crystal & symmetry & case & functional & remark & result & lab value \\
\hline
TiSTe & P-6m2 & - & r²SCAN+D3(BJ) & - & cell length a 3.494 Å; c-axis length 12.98 Å; theoretical density 5.021 g/cm^3; mean NN distance 2.615 Å; shortest bond length from S to its first coordination sphere 2.488 Å; largest S–ligand distance in the first coordination shell 2.488 Å & - \\
ordered Sb2Se2Te0.5S0.5 & No. 10 & -1% biaxial strain in the (001) plane & r²SCAN+D3(BJ) & - & cell length a 6.901 Å; cell length b 4.002 Å; c-axis length 10.10 Å; theoretical density 5.870 g/cm^3; mean NN distance 2.801 Å; shortest bond length from Te to its first coordination sphere 3.033 Å & - \\
GaCuTa4 & No. 97 & - & r²SCAN & - & cell length a 6.252 Å; c-axis length 5.014 Å; theoretical density 14.52 g/cm^3; mean NN distance 2.618 Å & - \\
ZnSnBaSb2 & No. 36 & at 1 GPa & r²SCAN & - & cell length a 4.740 Å; cell length b 17.68 Å; c-axis length 7.380 Å; theoretical density 6.067 g/cm^3; mean NN distance 2.946 Å; shortest bond length from Sn to its first coordination sphere 2.963 Å & - \\
Co4Ca2B4ON & No. 65 & +1.2% uniaxial strain along [100] & r²SCAN & - & cell length a 4.938 Å; cell length b 10.28 Å; c-axis length 4.872 Å; theoretical density 5.226 g/cm^3; mean NN distance 1.828 Å; shortest bond length from O to its first coordination sphere 1.561 Å & - \\
ordered Cs0.5Rb0.5AuBrF2 & No. 8 & - & PBEsol & doubtful & cell length a 10.10 Å & - \\
La2PtSe & R-3m & - & r²SCAN & - & cell length a 4.215 Å; c-axis length 22.35 Å; theoretical density 7.995 g/cm^3; mean NN distance 3.020 Å & - \\
PdRhTi4 & No. 123 & -3% biaxial strain in the (001) plane & r²SCAN & - & cell length a 2.972 Å; c-axis length 10.48 Å; theoretical density 7.191 g/cm^3; mean NN distance 2.708 Å; shortest bond length from Pd to its first coordination sphere 2.754 Å; largest Pd–ligand distance in the first coordination shell 3.605 Å & - \\
In3PAsSb & No. 156 & - & r²SCAN & - & cell length a 4.375 Å; c-axis length 10.75 Å; theoretical density 5.330 g/cm^3; mean NN distance 2.634 Å & - \\
ordered KNa0.5Li0.5S & No. 115 & - & PBEsol & - & cell length a 4.425 Å; c-axis length 7.156 Å; theoretical density 2.041 g/cm^3; mean NN distance 2.837 Å & - \\
SrZrO3 & Pnma & +2% biaxial strain in the (001) plane & r²SCAN & - & cell length a 5.956 Å; cell length b 8.373 Å; c-axis length 5.702 Å; theoretical density 5.299 g/cm^3; mean NN distance 2.197 Å; shortest bond length from O to its first coordination sphere 2.103 Å & SrZrO3 (perovskite, Pnma): a = 4.1 Å (on the paper's own axes); unstrained SrZrO3 (Pnma): density = 5.48 g/cm³ \\
Al2NP & R3m & -2.4% biaxial strain in the (0001) plane & r²SCAN+D3(BJ) & - & cell length a 3.360 Å; c-axis length 17.49 Å; theoretical density 2.883 g/cm^3; mean NN distance 2.003 Å; shortest bond length from P to its first coordination sphere 2.219 Å; largest P–ligand distance in the first coordination shell 2.324 Å & - \\
In2Tl3Cl2Br3 & No. 8 & - & HSE06 & - & cell length a 15.57 Å; cell length b 4.695 Å; c-axis length 11.49 Å; theoretical density 5.240 g/cm^3; mean NN distance 3.281 Å; conventional unit-cell parameter β 119.5 deg & - \\
ordered W0.5Mo0.5Si1.75Ge0.25 & No. 107 & at 1.5 GPa & r²SCAN & - & cell length a 4.545 Å; c-axis length 15.69 Å; theoretical density 8.495 g/cm^3; mean NN distance 2.587 Å; shortest bond length from Ge to its first coordination sphere 2.608 Å; largest Ge–ligand distance in the first coordination shell 2.656 Å & - \\
InTlRb2O4 & No. 10 & -1% biaxial strain in the (010) plane & r²SCAN & - & cell length a 5.862 Å; cell length b 3.438 Å; c-axis length 6.631 Å; theoretical density 7.203 g/cm^3; mean NN distance 2.384 Å; shortest bond length from In to its first coordination sphere 2.204 Å & - \\
ferroelectric orthorhombic HfO2 & - & - & r²SCAN & - & cell length a 5.247 Å; cell length b 5.030 Å; c-axis length 5.059 Å; theoretical density 10.47 g/cm^3; mean NN distance 2.060 Å; average distance between Hf and its 7 nearest neighbours 2.149 Å & HfO2 (phase not stated): density = 10.2 g/cm³ \\
MgZn4S2Se3 & R3m & - & r²SCAN & - & cell length a 3.967 Å; c-axis length 48.63 Å; theoretical density 4.411 g/cm^3; mean NN distance 2.399 Å & - \\
AlWO4 & No. 65 & - & r²SCAN & - & cell length a 6.333 Å; cell length b 6.638 Å; c-axis length 2.825 Å; theoretical density 7.686 g/cm^3; mean NN distance 1.896 Å & AlWO4 (C2/m): density = 7.69 g/cm³ (single crystal) \\
Sc2ZrN & Immm & - & PBEsol & - & cell length a 3.226 Å; cell length b 4.450 Å; c-axis length 9.882 Å; theoretical density 4.569 g/cm^3; mean NN distance 2.214 Å & - \\
ordered Sn0.5Ge0.5 & No. 186 & -1% uniaxial strain along [0001] & r²SCAN & - & cell length a 4.324 Å; c-axis length 7.047 Å; theoretical density 5.568 g/cm^3; mean NN distance 2.646 Å; shortest bond length from Ge to its first coordination sphere 2.646 Å; largest Ge–ligand distance in the first coordination shell 2.648 Å & - \\
V5Ru & Cmmm & - & r²SCAN & - & cell length a 4.230 Å; cell length b 8.945 Å; c-axis length 4.167 Å; theoretical density 7.493 g/cm^3; mean NN distance 2.558 Å & - \\
tetragonal Fe2B & - & at 8 GPa & r²SCAN & - & cell length a 5.039 Å; c-axis length 4.189 Å; theoretical density 7.651 g/cm^3; mean NN distance 2.131 Å & Fe2B (tetragonal I4/mcm) at ambient pressure: a = 5.109, c = 4.249 Å (0 K); Fe2B (tetragonal, I4/mcm) at ambient pressure: density = 7.32 g/cm³ \\
Cs6OTe2 & No. 225 & - & HSE06 & - & cell length a 11.64 Å; theoretical density 4.497 g/cm^3; mean NN distance 3.084 Å & - \\
Ga2BP3 & No. 156 & -1.2% uniaxial strain along [0001] & r²SCAN & - & cell length a 3.656 Å; c-axis length 8.922 Å; theoretical density 3.910 g/cm^3; mean NN distance 2.156 Å; shortest bond length from P to its first coordination sphere 1.948 Å; largest P–ligand distance in the first coordination shell 2.328 Å & - \\